Calculated properties

Formula & Space group & System & Functional & Calculated energy band gap [eV] & expt. \\
\hline
gallium(III) selenide & I4₁md, No. 109 & +2.4% biaxial strain in the (001) plane & evGW0@r²SCAN & 3.3 & unstrained Ga2Se3 (β, Cc): band gap 1.98 eV (300 K, indirect, optical absorption) \\
Ge2STeSe2 & Cm & on the lattice of Si2STeSe2 & HSE06+D3(BJ) & 1.2 & - \\
CdInPSe & R3m, No. 160 & - & PBEsol & 0.5 & - \\
Ni₅SiAs & P4/mmm, No. 123 & +1% uniaxial strain along [001], other dimensions held & HSE03 & 0.0 & - \\
CdI2-type hafnium diselenide & - & - & HSE06 & 1.2 & band gap 1.1 eV \\
MgAl₂HfO₆ & R3, No. 146 & on the lattice of MgSc2HfO6 & DD-RSH-CAM & 7.3 & - \\
V₄NiGa & Cmmm, No. 65 & on the lattice of V4AuGa & HSE06 & 0.0 & - \\
MgCd₄S₂Se₃ & R3m, No. 160 & - & optB86b-vdW & 0.8 & - \\
In₇SnPb & P312, No. 149 & - & HSE12s+SOC & 0.0 & - \\
LiTlS & P4/nmm, No. 129 & - & HSE06 & 1.5 & - \\
Ti₂Rh & I4/mmm, No. 139 & -3% uniaxial strain along [001], other dimensions held & WC+SOC & 0.0 & unstrained Ti2Rh (phase not stated): band gap 0 eV (a metal, no gap) \\
manganese mononitride & I4/mmm, No. 139 & - & HSE06 & 0.0 & - \\